First-principles data

| Formula | Symmetry | Case | Functional | Volume [Å³ per atom] | experiment |
|---|---|---|---|---|---|
| CoPt3AgCd3 | P4mm | - | PET-OMat-S (machine-learned potential) | 17.1 | - |
| spinel Ni3S4 | - | - | SevenNet-l3i5 (machine-learned potential) | 14.9 | volume = 15.10 Å³/atom (diffraction) |
| Sn3Ge3Si4 | Imm2 | - | DFT (PBE) | 25.8 | - |
| Ta4VC5 | I4/mmm | +1% uniaxial strain along [100] | DFT (PBE) | 10.9 | - |
| Hf3ZrO8 | I-42m | - | r2SCAN+rVV10 | 11.0 | - |
| PbZnS2 | Cm | +1.5% biaxial strain in the (010) plane | DFT (PBEsol) | 24.7 | - |
| ScGa2AlO6 | R3 | +1.5% biaxial strain in the (0001) plane | MACE-MPA-0 (machine-learned potential) | 10.3 | - |
| TiNbO4 | Cmmm | - | DFT (PBE) | 11.3 | - |
| CaMn5O8 | C2 | - | PBE+U | 12.4 | - |
| Ba2ScNbO6 | Pmm2 | - | MACE-MPA-0 (machine-learned potential) | 14.7 | - |
| In3GaSbAs3 | Pmm2 | - | PET-OMat-S+D3(BJ) (machine-learned potential) | 28.7 | - |
| TiSeTe | Pm | - | PBE+D3(BJ) | 23.5 | - |